Within EAM (force field), Au$_2$CoAl in #156 (P = 2.5 GPa) (remark: doubtful: it relaxed to a cell whose proportions differ from the given one's by over 8%) is found to have a cell volume per atom of 15.3 Å^3/atom. TaMo$_3$N$_4$ in #166 (P = 6 GPa) was studied in PBE, where its cell volume per atom equals 10.2 Å^3/atom. w-BN in P63mc (-3% biaxial strain in the (0001) plane) was studied in PBE, where its cell volume per atom equals 5.6 Å^3/atom. As measured, unstrained BN (F-43m) has a volume of 5.91 Å³/atom (diffraction). Within PBEsol, bcc Bi is found to have a cell volume per atom of 29.9 Å^3/atom. In the lab, Bi (R-3m) shows a volume of 35.07 Å³/atom (78 K, diffraction). 4H-SiC in #186 (initial space group P63mc) was studied in PBEsol, where its cell volume per atom equals 10.3 Å^3/atom. Experimentally, SiC (R3m) has a volume of 10.33 Å³/atom (diffraction). Within PBEsol, PtNi$_3$GeSi$_3$ in #6 is found to have a cell volume per atom of 13.0 Å^3/atom. InGaAsSb in #160 (uniaxial strain ε = +1.5% along [11$\bar{2}$0]) was studied in r²SCAN+rVV10, where its cell volume per atom equals 28.5 Å^3/atom. CuAlSe2 in R-3m was studied in PBEsol, where its cell volume per atom equals 21.7 Å^3/atom. In experiments on CuAlSe2 (I-42d), the volume is 21.54 Å³/atom (diffraction). Within MACE-MPA-0 (machine-learned potential), RuRhCo$_2$Al$_4$ in #25 (uniaxial strain ε = +0.5% along [001]) is found to have a cell volume per atom of 12.7 Å^3/atom. Within PBEsol, InAlPSb in #160 (P = 3 GPa) is found to have a cell volume per atom of 26.0 Å^3/atom. Within Tersoff (force field), GeSi$_7$ in #6 (uniaxial strain ε = -1.2% along [001]) is found to have a cell volume per atom of 20.2 Å^3/atom. InNaO in #123 was studied in MACE-MPA-0 (machine-learned potential), where its cell volume per atom equals 16.7 Å^3/atom. Sc4SeTe5 in Cm (at 4 GPa) was studied in r²SCAN+D3(BJ), where its cell volume per atom equals 25.7 Å^3/atom. zinc-blende SiGe in F-43m was studied in PBE, where its cell volume per atom equals 21.9 Å^3/atom. Within MS2, NiSi in #59 is found to have a cell volume per atom of 11.3 Å^3/atom. Experiment gives NiSi (Pnma) a volume of 12.09 Å³/atom (diffraction). hexagonal CdSe was studied in SevenNet-0 (machine-learned potential), where its cell volume per atom equals 30.0 Å^3/atom. Experimentally, it has a volume of 28.05 Å³/atom (diffraction). CaCu5-type LaNi$_5$ was studied in r2SCAN, where its cell volume per atom equals 14.0 Å^3/atom. When LaNi5 (P6/mmm) is measured, the volume is 14.42 Å³/atom (diffraction). Within PET-OMat-S (machine-learned potential), ZrSn$_3$Se$_8$ in #166 is found to have a cell volume per atom of 27.8 Å^3/atom. Within rVV10, ScNbZr$_2$F$_6$ in #38 (P = 1.5 GPa) is found to have a cell volume per atom of 14.1 Å^3/atom. Ga$_2$PSb in #123 was studied in PBE, where its cell volume per atom equals 21.3 Å^3/atom. Within PBE, zinc-blende InAs in F-43m (-2% biaxial strain in the (001) plane) is found to have a cell volume per atom of 28.8 Å^3/atom. Experiment gives unstrained InAs (F-43m) a volume of 27.79 Å³/atom (diffraction). W3Re in Pm-3n was studied in revPBE, where its cell volume per atom equals 16.2 Å^3/atom. BaCaTi$_2$O$_6$ in #44 (under biaxial strain of -2% in the (001) plane) was studied in MACE-MPA-0+D3(BJ) (machine-learned potential), where its cell volume per atom equals 11.9 Å^3/atom. Sc3SnGe in Pm-3m was studied in PBEsol, where its cell volume per atom equals 24.4 Å^3/atom. Within rev-vdW-DF2, GeScSb$_3$Te$_7$ in #156 is found to have a cell volume per atom of 31.1 Å^3/atom. Within PBE, In$_3$Al$_2$GaP$_3$As$_3$ in #8 (uniaxial strain ε = -3% along [001]) is found to have a cell volume per atom of 24.8 Å^3/atom. Within MACE-MPA-0 (machine-learned potential), IrCo$_5$ in #65 (uniaxial strain ε = -1% along [100]) is found to have a cell volume per atom of 11.6 Å^3/atom. Within PBE, Zn$_5$Se$_4$Te in #119 is found to have a cell volume per atom of 24.7 Å^3/atom. Within LAK, In$_3$GaN$_4$ in #156 is found to have a cell volume per atom of 15.1 Å^3/atom. Ga$_3$AlN$_4$ in #115 was studied in PBEsol, where its cell volume per atom equals 11.1 Å^3/atom. alpha-Fe (under biaxial strain of +4.5% in the (111) plane) was studied in MEAM (force field), where its cell volume per atom equals 12.6 Å^3/atom. Measurements on unstrained Fe (Im-3m) find a volume of 11.78 Å³/atom (298 K, diffraction). Within PBE, MgZnTe$_2$ in #156 is found to have a cell volume per atom of 31.9 Å^3/atom.